Simulation summary

| formula | space group | case | measured | method | remark | volume [Å³/atom] |
|---|---|---|---|---|---|---|
| Al₇N₂P₄As | R3m, rhombohedral | - | - | GFN1-xTB (tight binding) | - | 19.0 |
| C49-TiSi₂ | - | biaxial ε_∥ = +2%, (100) plane | unstrained TiSi2 (Fddd): volume = 14.14 Å³/atom (diffraction) | AM05 | - | 14.2 |
| NbIr | P4/mmm | -1.5% uniaxial strain along [100] | unstrained NbIr (P4/mmm): volume = 15.68 Å³/atom (diffraction) | DFT-HSE06 | - | 15.5 |
| AuGa₂AlSb₄ | C2/m, monoclinic | - | - | r²SCAN+SOC | - | 24.0 |
| TaAgNiCu | I4̄m2, tetragonal | - | - | r²SCAN+rVV10 | - | 14.0 |
| Rh₄Fe | I4/m, tetragonal | - | - | DFT-PBEsol | not the ground state | 13.2 |
| CdAt₂ | R3̄m, rhombohedral | at p = 0.5 GPa | - | r²SCAN+D3(BJ) | - | 38.1 |
| Zr₄Al₅B₃ | P6̄m2, hexagonal | - | - | DFT-r2SCAN | - | 15.2 |
| CaGa₂Se₄ | P4̄2m, tetragonal | - | CaGa2Se4 (Fddd): volume = 25.00 Å³/atom (diffraction) | DFT-HSE06 | - | 29.2 |
| AgScS₂ | P3m1, trigonal | - | - | DFT-r2SCAN | - | 20.9 |
| chalcopyrite-type CuPN₂ | - | - | - | DFT-r2SCAN | - | 9.5 |
| ordered AlP₀.₅Sb₀.₅ | R3m, rhombohedral | at p = 2 GPa | - | DFT-PBEsol | - | 23.8 |
| Na₂PbS₂ | P3̄m1, trigonal | - | - | DFT-r2SCAN | - | 24.4 |
| ordered ScAl₀.₅In₀.₅O₃ | P2₁/c, monoclinic | - | - | r²SCAN+rVV10 | - | 10.5 |
| Hf₃SnH | Pm3̄m, cubic | - | - | MACE-MPA-0 (machine-learned potential) | - | 17.5 |
| Ti5Mo | P-1 | - | - | DFT-HSE06 | - | 16.8 |